Calculated properties

crystal	symmetry	system	method	remark	result	experiment
ScZr3Si4(100) surface	Imm2	film 9.5 angstroms in thickness	GGA-PBE	-	avg. NN distance rNN 2.582 Å; distance between the top and bottom atomic planes of the slab 7.896 Å; minimum nearest-neighbour distance 2.397 Å	-
A15 trivanadium silicide	Pm-3n	neutral antisite Si on the vanadium sublattice, calculated in a cell of 32 atoms	r2SCAN+rVV10	-	density of electronic states g(E) within roughly 0.4 eV on either side of the Fermi level 0.977 states/eV per atom	-
ZrVS4	P-6m2	Cl incorporated on the S sublattice (next to 3 Zr), biaxial ε∥ = +1% on (0001), doping level 1/16	PBE+D3(BJ)	-	density of electronic states g(E) within roughly 0.4 eV on either side of the Fermi level 0.470 states/eV per atom; spin polarisation in the vicinity of the Fermi level -23.71 %; total spin magnetic moment of the cell 2.327 μ_B; maximum local spin moment 0.725 μ_B	-
Hf8C5	R-3m	Ti incorporated on the Hf sublattice (3-fold site), on 1 of 16 sublattice sites	PET-OMAD-S (machine-learned potential)	-	substitutional energy 0.11 eV	-
In2AlSb3	I-4m2	S substituting for Sb (next to 4 In), 1 in 15	r²SCAN	-	a 4.522 Å; lattice parameter c 19.34 Å; average distance from the dopant site to its 4 nearest neighbors 2.688 Å; lattice volume change on a per-atom basis -0.627 %	-
EuSrO2(110) surface	P4/mmm	film 7.7 angstroms in thickness	r²SCAN	-	density of electronic states g(E) within roughly 0.2 eV on either side of the Fermi level 0.456 states/eV per atom; spin polarisation in the vicinity of the Fermi level 96.95 %; maximum local spin moment 6.690 μ_B	-
zinc-blende BeSe	F-43m	-	GGA-PBEsol	-	a 5.142 Å	a = 5.139 Å (sphalerite, 298 K)
Fe2PtNi9	P4/mmm	Cu incorporated on the Ni sublattice (site 1 of 4), doped with 5.56% copper	GGA-PBEsol	-	a 3.534 Å; lattice parameter c 10.58 Å; average distance from the dopant site to its 12 nearest neighbors 2.491 Å; lattice volume change on a per-atom basis 0.467 %	-
Cu2PbO2	C2/c	-	r²SCAN	-	theoretical largest eigenvalue gap in the neighborhood of the Fermi level 0.847 eV; theoretical electronic gap between occupied and empty levels 0.847 eV	band gap 1.7 eV (powder, optical measurement)
HfTaSe4	C2/m	freestanding sheet, number of layers: 2	GGA-PBE	doubtful	density of electronic states g(E) within roughly 0.2 eV on either side of the Fermi level 0.388 states/eV per atom	-
manganese(II) phosphide (Mn3P2)	C2/m	neutral vacant P site (7-fold site), P-rich limit, 30-atom supercell	PET-OMat-S (machine-learned potential)	-	energy of formation 2.40 eV	-
ordered In0.25Ga0.75S	P3m1	Sn incorporated on the Ga sublattice (site 1 of 3), on 1 of 12 sublattice sites	r2SCAN+rVV10	doubtful: it includes the strain energy of another functional's geometry	substitutional energy 2.05 eV	-
InGaAlP3(11-20) surface	P3m1	film 7.9 angstroms in thickness	PET-OMat-S (machine-learned potential)	-	specific surface energy 0.67 J m⁻²	-
YAlScGaN4	Cm	-	GGA-PBEsol	-	orientationally averaged electronic relative permittivity εr,∞ 8.646; static refractive index n(0) averaged over directions 2.940	-
rutile tungsten dioxide(001) surface	P42/mnm	film 6.7 angstroms in thickness	GGA-PBEsol	-	work function 4.03 eV	WO2 (P21/c): work function 4.95 eV
titanium dioxide (TiO2)	C2221	F incorporated on the O sublattice (site 3 of 3), on 1 of 24 sublattice sites	WC	-	theoretical largest eigenvalue gap in the neighborhood of the Fermi level 3.020 eV; theoretical electronic gap between occupied and empty levels 0.000 eV	undoped TiO2 (anatase, I41/amd): band gap 3.2 eV